Simulation summary

1. ordered MgGeAs0.5P1.5 (space group C2): DD-RSH-CAM theoretical VBM–CBM gap 2.10 eV
2. Cu2HgSiSeTe3 (space group Cm), -3.6% uniaxial strain along [100]: r2SCAN lowest Γ-point phonon frequency excluding acoustic modes (imaginary reported as negative) 35.35 cm-1
3. Pt3TeS2Se3 (space group Cm), uniaxial strain ε = -3% along [010]: r²SCAN+D3(BJ) (remark: without LO-TO splitting) maximum zone-center phonon frequency (no LO-TO splitting) 325 cm-1
4. Cd7ZnTe8 (space group P3m1): HSE06 theoretical minimum direct band gap 1.548 eV
5. Au2In (space group I4/mmm): r2SCAN intrinsic resistivity at 300 K 9.0 uOhm cm
6. Sr2ZnO3 (space group Immm): MACE-MPA-0 (machine-learned potential) lowest Γ-point phonon frequency excluding acoustic modes (imaginary reported as negative) 95.71 cm-1
7. Rb2NaZnF6 (space group Fm-3m), lattice parameters set to K2NaZnF6 values: rMS-RPBEl theoretical VBM–CBM gap 0.00 eV
8. YSeI (space group Pmmn), ε_biax = -3% in the (001) plane, all other strains zero: optB88-vdW (remark: without LO-TO splitting) maximum zone-center phonon frequency (no LO-TO splitting) 236 cm-1
9. BaLaTe2 (space group R-3m), under biaxial strain of +1% in the (0001) plane: SOGGA N(E) within ~0.2 eV of EF 0.479 states/eV per atom, avg. Fermi velocity vF 5.543 10⁵ m/s, E_strain 1.165 meV per atom, mean in-plane stress (negative in compression) 0.514 GPa
10. CuPt-ordered InGaP2 (space group R3m), +3% biaxial strain in the (10-10) plane, other dimensions held: r2SCAN E_strain 22.11 meV per atom, mean in-plane stress (negative in compression) 4.878 GPa
11. FeNi3Al4 (space group P4/mmm), under biaxial strain of -1.2% in the (100) plane: HSE06 (remark: without LO-TO splitting) maximum zone-center phonon frequency (no LO-TO splitting) 453 cm-1
12. MnP-type PtGe (space group Pnma), -1.5% biaxial strain in the (001) plane: HSE12s theoretical VBM–CBM gap 0.00 eV; vs experiment: unstrained PtGe (Pnma): band gap 0 eV (a metal, no gap)